First-principles data

GGA-PBEsol gives layered α-AlLiO2 a cell length a of 2.803 Å and a c of 14.19 Å. In experiments on it, a = 2.8, c = 14.216 Å (powder, X-ray diffraction).

r²SCAN gives the (010) surface of TaNb3Ru4 (Cmmm) (11.9 Å film) (remark: doubtful: it includes the strain energy of another functional's geometry) a specific surface energy of 3.1 J m-2.

GGA-PBE predicts that a (11-20)-oriented surface of Al2AsBi (P3m1) (8.6 Å thin film) has an ionization potential of 4.7 eV.

GGA-PBEsol gives HfSiO4 (I4_1md) (remark: doubtful: the cell and its end members may not have kept one structure) a mixing enthalpy with respect to P42/mnm HfO2 and P42/mnm SiO2 of 163.8 meV/atom.